DFT results

Task: estimate the r2SCAN+rVV10 result for the (100) surface plane of Pd7Te (space group Fm-3m).
Answer: surface energy 1.66 J/m²

Task: estimate the strained cells' levels (r2SCAN, without spin-orbit coupling) result for BeSiP2 (space group I-42d).
Answer: holes' deformation potential 2.4 eV

Task: estimate the r2SCAN meta-GGA result for TiCuGeAs (space group P4/nmm).
Answer: width of the hyperbolic range of photon energy 0.00 eV, chroma C* 1, lightness L* 76, redness a* 0.00, yellowness b* -1 and least plasma energy over polarisations 1.80 eV

Task: estimate the r2SCAN+rVV10 result for SrReN3 (space group P21/c).
Answer: volume 15.8 Å³ per atom

As measured, PbCuAsS3 (Pmn21) has a volume of 22.44 Å³/atom (diffraction).
Task: estimate the r2SCAN+rVV10 result for seligmannite PbCuAsS3.
Answer: volume 22.4 Å³ per atom

Task: estimate the r2SCAN meta-GGA result for TiTa2Nb2 (space group C2/m).
Answer: width of the hyperbolic range of photon energy 0.00 eV, chroma C* 6, lightness L* 75, redness a* 6, yellowness b* -1 and least plasma energy over polarisations 5.66 eV

Q: What does r2SCAN meta-GGA give for Ni3Se8 (space group R-3)?
A: The formation energy is -0.23 eV per atom.

Q: What does HSE06 hybrid DFT give for ordered CuAlTe1.5Se0.5 (space group C2)?
A: The calculated band gap is 2.06 eV.